Calculations on VMn2O6 [Cmce] with PBE+U yield a mean atomic volume of 10.3 Å³ per atom. With DFT (PBE), we obtain for Pd3Ir [Pm-3m] a density of states within about 0.2 eV of the Fermi energy of 1.476 states/eV per atom, a G_VRH of 84.18 GPa, a Young's modulus (Voigt–Reuss–Hill average) of 223.0 GPa, an elastic tensor component C11 of 285.9 GPa, an elastic tensor component C12 of 175.3 GPa and an elastic tensor component C44 of 111.6 GPa. With DFT (PBEsol), we obtain for MoFeGa [I4mm] (+3.6% uniaxial strain along [001]) (remark: doubtful) a density of states within about 0.2 eV of the Fermi energy of 0.741 states/eV per atom, an avg. Fermi velocity vF of 2.987 10⁵ m/s, a strain energy of 5.286 meV per atom and a stress along the uniaxial loading direction (positive for tension) of 3.845 GPa. With DFT (PBEsol), we obtain for CuSiSb2 [P4/mmm] a formation energy of 0.38 eV/atom. Calculations on a sheet of PtSe2 (-1.5% biaxial strain in its plane) with PET-MAD-S 1.6 (machine-learned potential) yield a strain energy of 4.369 meV per atom and a mean in-plane 2D stress (positive = tensile) of -1.129 N/m. With DFT (PBEsol), we obtain for CdZnSe2 [Cm] (-2.4% biaxial strain in the (001) plane) an orientationally averaged effective hole mass (harmonic average) of 0.221 mₑ, a strain energy of 7.558 meV per atom and an average in-plane normal stress (+ tensile, − compressive) of -1.923 GPa. With DFT (PBEsol), we obtain for L12 FePd3 [Pm-3m] a mean atomic volume of 14.0 Å³ per atom. With r2SCAN meta-GGA, we obtain for Pb2BiTaO6 [P4/mmm] (remark: doubtful: it includes the strain energy of another functional's geometry) a formation energy of -1.62 eV/atom. Calculations on LiLaTi2O6 [I-42m] (under an applied pressure of 1.5 GPa) with r2SCAN meta-GGA (remark: doubtful) yield a CBM effective mass of 0.77 mₑ. With PBE+D3(BJ), we obtain for CuInO2 [I4mm] (at 8 GPa) a mean atomic volume of 12.5 Å³ per atom. When CuInO2 (R-3m) at ambient pressure is measured, the volume is 13.60 Å³/atom (diffraction). Calculations on Pb2ZrTiO6 [I4mm] (-1.6% biaxial strain in the (001) plane) with DFT (PBEsol) yield a mean atomic volume of 13.3 Å³ per atom. With DFT (PBEsol), we obtain for Sn5Si7 [Cm] (-1% (001) biaxial strain) a theoretical Eg of 0.00 eV. With MACE-MPA-0+D3(BJ) (machine-learned potential), we obtain for ordered Hf0.5Zr0.5O2 [P-4m2] (uniaxial strain ∥ [001]: -1%) a mean atomic volume of 11.2 Å³ per atom. Calculations on W2Ag [Fmmm] (uniaxial strain ∥ [100]: -0.75%) with DFT (PBE) yield a first-shell W bond distance (max.) of 3.291 Å and an average transverse strain of 0.336 %. Calculations on ordered Hf0.5Zr0.5NF [P-4m2] (uniaxial strain ∥ [110]: +3%) with GW (G0W0 from PBE) yield a theoretical min. direct gap of 4.620 eV. With DFT (PBEsol), we obtain for ordered W0.5Mo0.5O3 [Pmm2] (-2% (010) biaxial strain) an average in-plane normal stress (+ tensile, − compressive) of -8.824 GPa. With DFT (PBEsol), we obtain for TaZrCN [R3m] a formation energy of -1.24 eV/atom. With DFT (PBEsol), we obtain for Ge7Si5 [Cm] ([001]–[010] shear strain: +3%) a strain energy of 3.020 meV per atom and a τ of 1.478 GPa. Calculations on ZrTiV2N4 [P2/m] (-2.4% biaxial strain in the (001) plane) with DFT (PBE) (remark: doubtful) yield a mean atomic volume of 9.5 Å³ per atom. Calculations on ZrNb3 [Cmmm] (+1.2% (001) biaxial strain) with DFT (PBEsol) yield a first-shell Zr bond distance (max.) of 3.431 Å and a strain perpendicular to the (001) plane of -1.872 %. Calculations on ordered GeS0.5Se0.25Te0.25 [Pm] with GW (G0W0 from PBE) yield a theoretical Eg of 0.88 eV. With DFT-LDA, we obtain for NbW3Se8 [Imm2] (under an applied pressure of 6 GPa) (remark: doubtful) a density of states within about 0.4 eV of the Fermi energy of 0.261 states/eV per atom. With DFT-LDA, we obtain for wurtzite lithium chloride ([0001]–[11-20] shear strain: +4.5%) a lowest zone-center optical phonon frequency (negative if imaginary) of 77.58 cm^-1. Calculations on ZrReSi [P-62m] with r2SCAN meta-GGA yield a mean atomic volume of 16.0 Å³ per atom. With DFT (PBE), we obtain for cubic strontium titanate a νH of 0.236, an isotropic aggregate VP of 7.949 km s⁻¹, a transverse acoustic velocity vT in polycrystalline form of 4.673 km s⁻¹ and a Debye characteristic temperature from elastic data of 669.0 K. Experiment gives it a Poisson's ratio of 0.237, a longitudinal speed of sound of 8.03 km/s (perovskite structure, polycrystal), a transverse speed of sound of 4.778 km/s (perovskite, 298 K, Hill average of single-crystal elastic constants, ultrasonic pulse) and a Debye temperature of 689.6 K (perovskite, 298 K, from elastic constants, from room-temperature elastic constants). Calculations on TiNb2N3 [P-3m1] with PET-OMat-S (machine-learned potential) yield a B0 of 270 GPa. Calculations on iron(III) niobate [Cmmm] (NSP calculation) with LAK (remark: doubtful) yield a density of states within about 0.4 eV of the Fermi energy of 0.567 states/eV per atom. Calculations on RuAl2 [I4/mmm] (under an applied pressure of 15 GPa) with DFT (PBE) (remark: without LO-TO splitting) yield an ω_max(Γ) of 481 cm^-1. With DFT (PBEsol), we obtain for ScAlO3 [Cm] a theoretical Eg of 3.03 eV. Calculations on an atomically thin sheet of ordered GeS0.5Se0.5 with HSE06@PBE yield an ionization potential of 4.41 eV. With CHGNet 0.3.0 (machine-learned potential), we obtain for La3Ti2N3O4 [I-4m2] (-3% (001) biaxial strain) a mean atomic volume of 13.1 Å³ per atom. Calculations on In2Ga3AsN6 [P3m1] with RPBE yield a theoretical Eg of 0.00 eV.